{"compound": "Zr2N", "space_group": "No. 136", "method": "DFT-r2SCAN", "remark": "metallic, and in good metals electrons carry most of the heat", "electron thermal conductivity ke at 300 K (WF law) [W/mK]": 27, "Pugh's ratio B/G": 2.58, "compressional wave velocity [km s⁻¹]": 6.44, "transverse elastic wave velocity vt [km s⁻¹]": 3.26, "average speed of sound [km s⁻¹]": 3.65, "θD [K]": 430, "amorphous limit of the lattice thermal conductivity [W/mK]": 1.1}
{"compound": "HfNbB2", "space_group": "Amm2", "method": "DFT-r2SCAN", "remark": "metallic, and in good metals electrons carry most of the heat", "electron thermal conductivity ke at 300 K (WF law) [W/mK]": 52, "Pugh's ratio B/G": 1.24, "compressional wave velocity [km s⁻¹]": 6.93, "transverse elastic wave velocity vt [km s⁻¹]": 4.32, "average speed of sound [km s⁻¹]": 4.76, "θD [K]": 617, "amorphous limit of the lattice thermal conductivity [W/mK]": 1.6}
{"compound": "Zr2CS MAX phase", "space_group": "P63/mmc", "method": "DFT-r2SCAN", "remark": "metallic, and in good metals electrons carry most of the heat", "electron thermal conductivity ke at 300 K (WF law) [W/mK]": 46, "Pugh's ratio B/G": 1.46, "compressional wave velocity [km s⁻¹]": 7.39, "transverse elastic wave velocity vt [km s⁻¹]": 4.42, "average speed of sound [km s⁻¹]": 4.89, "θD [K]": 584, "amorphous limit of the lattice thermal conductivity [W/mK]": 1.5}
{"compound": "SrPt2Zn3", "space_group": "No. 191", "method": "DFT-r2SCAN", "remark": "metallic, and in good metals electrons carry most of the heat", "electron thermal conductivity ke at 300 K (WF law) [W/mK]": 62, "Pugh's ratio B/G": 2.50, "compressional wave velocity [km s⁻¹]": 3.97, "transverse elastic wave velocity vt [km s⁻¹]": 2.03, "average speed of sound [km s⁻¹]": 2.27, "θD [K]": 257, "amorphous limit of the lattice thermal conductivity [W/mK]": 0.64}
{"compound": "filled skutterudite SrPt4Ge12", "method": "DFT-r2SCAN", "remark": "metallic, and in good metals electrons carry most of the heat", "electron thermal conductivity ke at 300 K (WF law) [W/mK]": 8.0, "Pugh's ratio B/G": 7.02, "compressional wave velocity [km s⁻¹]": 3.87, "transverse elastic wave velocity vt [km s⁻¹]": 1.34, "average speed of sound [km s⁻¹]": 1.52, "θD [K]": 169, "amorphous limit of the lattice thermal conductivity [W/mK]": 0.51, "lab value": "Debye temperature = 198 K (polycrystal, calorimetric, T^3 term of low-temperature heat capacity)"}
{"compound": "Sc3RuCu2", "space_group": "No. 123", "method": "DFT-r2SCAN", "remark": "metallic, and in good metals electrons carry most of the heat", "electron thermal conductivity ke at 300 K (WF law) [W/mK]": 50, "Pugh's ratio B/G": 2.17, "compressional wave velocity [km s⁻¹]": 5.43, "transverse elastic wave velocity vt [km s⁻¹]": 2.91, "average speed of sound [km s⁻¹]": 3.24, "θD [K]": 377, "amorphous limit of the lattice thermal conductivity [W/mK]": 0.95}
{"compound": "YScAu4", "space_group": "P4/mmm", "method": "DFT-r2SCAN", "remark": "metallic, and in good metals electrons carry most of the heat", "electron thermal conductivity ke at 300 K (WF law) [W/mK]": 62, "Pugh's ratio B/G": 2.57, "compressional wave velocity [km s⁻¹]": 3.73, "transverse elastic wave velocity vt [km s⁻¹]": 1.89, "average speed of sound [km s⁻¹]": 2.12, "θD [K]": 234, "amorphous limit of the lattice thermal conductivity [W/mK]": 0.57}
{"compound": "SrCu2Ga", "space_group": "No. 166", "method": "DFT-r2SCAN", "remark": "metallic, and in good metals electrons carry most of the heat", "electron thermal conductivity ke at 300 K (WF law) [W/mK]": 51, "Pugh's ratio B/G": 2.13, "compressional wave velocity [km s⁻¹]": 4.16, "transverse elastic wave velocity vt [km s⁻¹]": 2.23, "average speed of sound [km s⁻¹]": 2.49, "θD [K]": 270, "amorphous limit of the lattice thermal conductivity [W/mK]": 0.64}
{"compound": "TiTa2B6", "space_group": "No. 191", "method": "DFT-r2SCAN", "remark": "metallic, and in good metals electrons carry most of the heat", "electron thermal conductivity ke at 300 K (WF law) [W/mK]": 120, "Pugh's ratio B/G": 1.23, "compressional wave velocity [km s⁻¹]": 7.97, "transverse elastic wave velocity vt [km s⁻¹]": 4.97, "average speed of sound [km s⁻¹]": 5.48, "θD [K]": 787, "amorphous limit of the lattice thermal conductivity [W/mK]": 2.3}
{"compound": "LaNiSi2", "space_group": "No. 63", "method": "DFT-r2SCAN", "remark": "metallic, and in good metals electrons carry most of the heat", "electron thermal conductivity ke at 300 K (WF law) [W/mK]": 31, "Pugh's ratio B/G": 1.61, "compressional wave velocity [km s⁻¹]": 5.98, "transverse elastic wave velocity vt [km s⁻¹]": 3.48, "average speed of sound [km s⁻¹]": 3.86, "θD [K]": 439, "amorphous limit of the lattice thermal conductivity [W/mK]": 1.0, "lab value": "Debye temperature = 451 K (calorimetric, low-temperature heat capacity)"}
{"compound": "CaNi2Si2", "space_group": "No. 139", "method": "DFT-r2SCAN", "remark": "metallic, and in good metals electrons carry most of the heat", "electron thermal conductivity ke at 300 K (WF law) [W/mK]": 56, "Pugh's ratio B/G": 1.82, "compressional wave velocity [km s⁻¹]": 6.49, "transverse elastic wave velocity vt [km s⁻¹]": 3.66, "average speed of sound [km s⁻¹]": 4.07, "θD [K]": 490, "amorphous limit of the lattice thermal conductivity [W/mK]": 1.3}
{"compound": "Sr2PdAgN", "space_group": "P4/mmm", "method": "DFT-r2SCAN", "remark": "metallic, and in good metals electrons carry most of the heat", "electron thermal conductivity ke at 300 K (WF law) [W/mK]": 28, "Pugh's ratio B/G": 2.06, "compressional wave velocity [km s⁻¹]": 4.15, "transverse elastic wave velocity vt [km s⁻¹]": 2.25, "average speed of sound [km s⁻¹]": 2.51, "θD [K]": 265, "amorphous limit of the lattice thermal conductivity [W/mK]": 0.60}
{"compound": "Pt6CuGa", "space_group": "No. 225", "method": "DFT-r2SCAN", "remark": "metallic, and in good metals electrons carry most of the heat", "electron thermal conductivity ke at 300 K (WF law) [W/mK]": 21, "Pugh's ratio B/G": 3.51, "compressional wave velocity [km s⁻¹]": 4.26, "transverse elastic wave velocity vt [km s⁻¹]": 1.94, "average speed of sound [km s⁻¹]": 2.18, "θD [K]": 265, "amorphous limit of the lattice thermal conductivity [W/mK]": 0.75}
{"compound": "Y4Sn2N", "space_group": "No. 139", "method": "DFT-r2SCAN", "remark": "metallic, and in good metals electrons carry most of the heat", "electron thermal conductivity ke at 300 K (WF law) [W/mK]": 5.1, "Pugh's ratio B/G": 1.89, "compressional wave velocity [km s⁻¹]": 4.83, "transverse elastic wave velocity vt [km s⁻¹]": 2.69, "average speed of sound [km s⁻¹]": 2.99, "θD [K]": 304, "amorphous limit of the lattice thermal conductivity [W/mK]": 0.66}
{"compound": "La2Ru3RhSi4", "space_group": "No. 115", "method": "DFT-r2SCAN", "remark": "metallic, and in good metals electrons carry most of the heat", "electron thermal conductivity ke at 300 K (WF law) [W/mK]": 32, "Pugh's ratio B/G": 1.53, "compressional wave velocity [km s⁻¹]": 5.66, "transverse elastic wave velocity vt [km s⁻¹]": 3.35, "average speed of sound [km s⁻¹]": 3.71, "θD [K]": 423, "amorphous limit of the lattice thermal conductivity [W/mK]": 1.0}
{"compound": "Pd6ScO8", "space_group": "No. 225", "method": "DFT-r2SCAN", "remark": "metallic, and in good metals electrons carry most of the heat", "electron thermal conductivity ke at 300 K (WF law) [W/mK]": 10, "Pugh's ratio B/G": 4.98, "compressional wave velocity [km s⁻¹]": 5.71, "transverse elastic wave velocity vt [km s⁻¹]": 2.27, "average speed of sound [km s⁻¹]": 2.57, "θD [K]": 317, "amorphous limit of the lattice thermal conductivity [W/mK]": 0.97}
{"compound": "SrAg2Zn3", "space_group": "No. 191", "method": "DFT-r2SCAN", "remark": "metallic, and in good metals electrons carry most of the heat", "electron thermal conductivity ke at 300 K (WF law) [W/mK]": 51, "Pugh's ratio B/G": 2.45, "compressional wave velocity [km s⁻¹]": 3.85, "transverse elastic wave velocity vt [km s⁻¹]": 1.98, "average speed of sound [km s⁻¹]": 2.22, "θD [K]": 245, "amorphous limit of the lattice thermal conductivity [W/mK]": 0.60}
{"compound": "Fe3Ge", "space_group": "Pm-3m", "method": "DFT-r2SCAN", "remark": "metallic, and in good metals electrons carry most of the heat", "electronic thermal conductivity at 300 K from the Wiedemann–Franz law (PBEsol) [W/mK]": 31, "Pugh's ratio B/G": 2.30, "compressional wave velocity [km s⁻¹]": 5.76, "transverse elastic wave velocity vt [km s⁻¹]": 3.02, "average speed of sound [km s⁻¹]": 3.38, "θD [K]": 436, "amorphous limit of the lattice thermal conductivity [W/mK]": 1.2}
{"compound": "W2B3", "space_group": "No. 44", "method": "DFT-r2SCAN", "remark": "metallic, and in good metals electrons carry most of the heat", "electron thermal conductivity ke at 300 K (WF law) [W/mK]": 54, "Pugh's ratio B/G": 1.42, "compressional wave velocity [km s⁻¹]": 6.96, "transverse elastic wave velocity vt [km s⁻¹]": 4.20, "average speed of sound [km s⁻¹]": 4.64, "θD [K]": 648, "amorphous limit of the lattice thermal conductivity [W/mK]": 1.9}
{"compound": "Cr", "space_group": "Pm-3n", "method": "DFT-r2SCAN", "remark": "metallic, and in good metals electrons carry most of the heat", "electron thermal conductivity ke at 300 K (WF law) [W/mK]": 34, "Pugh's ratio B/G": 2.22, "compressional wave velocity [km s⁻¹]": 7.64, "transverse elastic wave velocity vt [km s⁻¹]": 4.05, "average speed of sound [km s⁻¹]": 4.53, "θD [K]": 598, "amorphous limit of the lattice thermal conductivity [W/mK]": 1.7, "lab value": "Cr (Im-3m): longitudinal speed of sound = 6608 m/s (293 K), transverse speed of sound = 4005 m/s (293 K), Debye temperature = 630 K (compiled low-temperature limit)"}
{"compound": "TaAlB", "space_group": "No. 63", "method": "DFT-r2SCAN", "remark": "metallic, and in good metals electrons carry most of the heat", "electron thermal conductivity ke at 300 K (WF law) [W/mK]": 45, "Pugh's ratio B/G": 1.48, "compressional wave velocity [km s⁻¹]": 6.36, "transverse elastic wave velocity vt [km s⁻¹]": 3.80, "average speed of sound [km s⁻¹]": 4.20, "θD [K]": 540, "amorphous limit of the lattice thermal conductivity [W/mK]": 1.4}
{"compound": "LaYTeSe", "space_group": "No. 160", "method": "r2SCAN+rVV10", "remark": "metallic, and in good metals electrons carry most of the heat", "r²SCAN Wiedemann-Franz electronic thermal conductivity κel at 300 K [W/mK]": 15, "Pugh's ratio B/G": 1.88, "compressional wave velocity [km s⁻¹]": 4.37, "transverse elastic wave velocity vt [km s⁻¹]": 2.44, "average speed of sound [km s⁻¹]": 2.71, "θD [K]": 264, "amorphous limit of the lattice thermal conductivity [W/mK]": 0.55}
{"compound": "Mg3Pd4In2", "space_group": "No. 164", "method": "DFT-r2SCAN", "remark": "metallic, and in good metals electrons carry most of the heat", "electron thermal conductivity ke at 300 K (WF law) [W/mK]": 78, "Pugh's ratio B/G": 3.72, "compressional wave velocity [km s⁻¹]": 4.25, "transverse elastic wave velocity vt [km s⁻¹]": 1.89, "average speed of sound [km s⁻¹]": 2.14, "θD [K]": 247, "amorphous limit of the lattice thermal conductivity [W/mK]": 0.68}
{"compound": "CaZn2GaSi", "space_group": "No. 119", "method": "DFT-r2SCAN", "remark": "metallic, and in good metals electrons carry most of the heat", "electron thermal conductivity ke at 300 K (WF law) [W/mK]": 47, "Pugh's ratio B/G": 1.96, "compressional wave velocity [km s⁻¹]": 4.88, "transverse elastic wave velocity vt [km s⁻¹]": 2.69, "average speed of sound [km s⁻¹]": 3.00, "θD [K]": 339, "amorphous limit of the lattice thermal conductivity [W/mK]": 0.82}